Calculated properties

* rhombohedral BiGa<sub>3</sub>S<sub>6</sub> (space group R3): HSE06 theoretical E<sub>g</sub>^dir 2.46 eV
* tetragonal Zn<sub>2</sub>BeCrN<sub>4</sub> (space group I-4): r²SCAN theoretical E<sub>g</sub>^dir 1.63 eV
* orthorhombic La<sub>2</sub>MgO<sub>4</sub> (space group Cmce): HSE06 theoretical E<sub>g</sub>^dir 4.67 eV
* rhombohedral TiSnO<sub>3</sub> (space group R-3): HSE06 theoretical E<sub>g</sub>^dir 3.00 eV, density 4.17 g/cc, decomposition energy ΔE<sub>d</sub> (compound minus competing phases) 7 meV per atom
* chalcopyrite lithium selenogallate: HSE06 theoretical E<sub>g</sub>^dir 3.16 eV, density 4.16 g/cc, decomposition energy ΔE<sub>d</sub> (compound minus competing phases) -86 meV per atom [lab value: band gap = 3.3 eV (powder, diffuse reflectance); LiGaSe2 (Pna21): density = 4.24 g/cm³ (single crystal, calculated from X-ray cell)]
* triclinic S<sub>2</sub>O<sub>7</sub>I<sub>3</sub>Cl<sub>3</sub> (space group P1): r2SCAN+D4 theoretical E<sub>g</sub>^dir 1.99 eV
* tetragonal Sr<sub>2</sub>Fe<sub>2</sub>OSe<sub>2</sub>F<sub>2</sub> (space group I4/mmm): HSE06 theoretical E<sub>g</sub>^dir 3.06 eV
* RbTaF6 (space group P63mc): PBE theoretical E<sub>g</sub>^dir 6.52 eV
* cubic Cs<sub>2</sub>InGaCl<sub>6</sub> (space group Fm-3m): r2SCAN+rVV10 theoretical E<sub>g</sub>^dir 2.18 eV
* tetragonal NbBeH<sub>7</sub> (space group I4/mmm): r²SCAN theoretical E<sub>g</sub>^dir 2.80 eV
* cubic rubidium auride (space group Pm-3m): HSEsol theoretical E<sub>g</sub>^dir 1.67 eV, density 7.00 g/cc, decomposition energy ΔE<sub>d</sub> (compound minus competing phases) 72 meV per atom [lab value: density = 6.78 g/cm³ (CsCl type)]
* rhombohedral CsCeS<sub>2</sub> (space group R-3m): r²SCAN theoretical E<sub>g</sub>^dir 0.81 eV
* BaNbO2N (space group Pmc21): HSE06 theoretical E<sub>g</sub>^dir 2.78 eV
* tetragonal Sr<sub>2</sub>CoN<sub>2</sub> (space group I4/mmm): r2SCAN+rVV10 theoretical E<sub>g</sub>^dir 0.76 eV
* tetragonal Ca<sub>2</sub>CoH<sub>5</sub> (space group I4mm): HSE06 theoretical E<sub>g</sub>^dir 1.47 eV
* cubic double perovskite barium yttrium tantalate: HSE06 theoretical E<sub>g</sub>^dir 4.98 eV [lab value: band gap = 4.6 eV (powder, diffuse reflectance)]
* triclinic Pb<sub>6</sub>Te<sub>5</sub>I<sub>2</sub> (space group P-1): HSE06 theoretical E<sub>g</sub>^dir 1.55 eV
* ZnAl2Se4 (space group I-4): HSE06 theoretical E<sub>g</sub>^dir 3.36 eV [lab value: band gap = 3.5 eV (single crystal, 298 K)]
* monoclinic Cr<sub>2</sub>NbWO<sub>8</sub> (space group Cm): HSE06 theoretical E<sub>g</sub>^dir 1.61 eV
* tetragonal Rb<sub>2</sub>MnCl<sub>5</sub> (space group P4/mmm): r2SCAN+U+rVV10 theoretical E<sub>g</sub>^dir 1.22 eV
* monoclinic disilicon dinitride oxide (space group C2/c): r2SCAN+rVV10 theoretical E<sub>g</sub>^dir 4.80 eV
* tetragonal Zn<sub>2</sub>SiTe<sub>4</sub> (space group I-4): HSEsol theoretical E<sub>g</sub>^dir 1.79 eV, theoretical band gap including spin-orbit coupling 1.28 eV, density 5.55 g/cc, decomposition energy ΔE<sub>d</sub> (compound minus competing phases) 17 meV per atom
* orthorhombic Li<sub>5</sub>InS<sub>4</sub> (space group I222): r²SCAN theoretical E<sub>g</sub>^dir 3.54 eV
* hexagonal KTaSe<sub>2</sub> (space group P6<sub>3</sub>/mmc): r²SCAN theoretical E<sub>g</sub>^dir 1.30 eV